Computed values

pyrochlore In2Ge2O7
functional: r2SCAN
calculated band gap: 2.07 eV
observed: In2Ge2O7 (C2/m): band gap 4.43 eV

Li2PbGeO4 (space group I-42m)
functional: G0W0 with spin-orbit coupling
calculated band gap: 4.04 eV

TlY(TeO3)2 (space group P21/c)
functional: HSE06
calculated band gap: 4.02 eV

Mg-Pt-Al compound MgPt2Al (space group P4/mmm)
functional: r2SCAN
calculated band gap: 0.00 eV

Hg2Si2O5 (space group C2)
functional: HSE06
calculated band gap: 4.54 eV

RbHTeO3 (space group Pc)
functional: GW (G₀W₀@r²SCAN)
calculated band gap: 5.48 eV

SrScHO2 (space group P4/mbm)
functional: HSE06
calculated band gap: 3.78 eV

InSeBr (space group Pmn21)
functional: HSE06
calculated band gap: 2.52 eV

NbV2 (space group Fd-3m)
functional: r2SCAN
calculated band gap: 0.00 eV

strontium calcium silicide (SrCaSi) (space group Pnma)
functional: G0W0 with spin-orbit coupling
calculated band gap: 1.00 eV

Si2N2IBr (space group Pc)
functional: DD-r²SCANH with spin-orbit coupling
calculated band gap: 5.49 eV

SnI2Cl4 (space group C222)
functional: PBE
calculated band gap: 0.00 eV

ScTeBr (space group P21/m)
functional: HSE06
calculated band gap: 1.51 eV

Li-Ba-Sn compound LiBaSn2 (space group Cmcm)
functional: r2SCAN
calculated band gap: 0.00 eV

potassium lanthanum mercury selenide (KLaHgSe3) (space group R3m)
functional: r²SCAN+rVV10
calculated band gap: 0.97 eV

lithium calcium antimonide (LiCaSb) (space group Pnma)
functional: HSE06
calculated band gap: 1.17 eV

Hf-Nb-Ag compound Hf3Nb4Ag (space group P4/mmm)
functional: r2SCAN
calculated band gap: 0.00 eV

Ca(N3)2 (space group Fddd)
functional: HSE06
calculated band gap: 4.80 eV

Tl2IBr (space group P63/mmc)
functional: HSE06
calculated band gap: 2.48 eV

thallium magnesium tantalum oxide (TlMg2TaO6) (space group R3)
functional: DD-r²SCANH with spin-orbit coupling
calculated band gap: 4.01 eV

BiF5 (space group I4/m)
functional: G0W0 with spin-orbit coupling
calculated band gap: 5.90 eV

Sr2SnSe4 (space group Ama2)
functional: HSE06
calculated band gap: 2.88 eV

LiOH (space group P4/nmm)
functional: HSE06
calculated band gap: 5.93 eV

Li2ZnTeSe (space group R3m)
functional: DD-r²SCANH with spin-orbit coupling
calculated band gap: 3.11 eV

AgGa(SeO3)2 (space group P-3m1)
functional: HSE06
calculated band gap: 4.10 eV

GeCl2 (space group Pnma)
functional: HSE06
calculated band gap: 2.91 eV

calcium scandium titanium oxide (Ca3Sc2Ti3O12) (space group P1)
functional: HSE06
calculated band gap: 4.31 eV

CrSI (space group P42/mmc)
functional: HSE06
calculated band gap: 0.92 eV

SrPbBrCl3 (space group Pmn21)
functional: HSE06
calculated band gap: 4.40 eV

Cs2SiP2 (space group Ibam)
functional: HSE06
calculated band gap: 2.01 eV

barium titanium tin oxide (Ba2TiSnO6) (space group Fm-3m)
functional: DD-r²SCANH with spin-orbit coupling
calculated band gap: 5.19 eV

alpha-BiB3O6
functional: DD-RSH-CAM with spin-orbit coupling
calculated band gap: 6.68 eV
observed: band gap 4.55 eV (single crystal)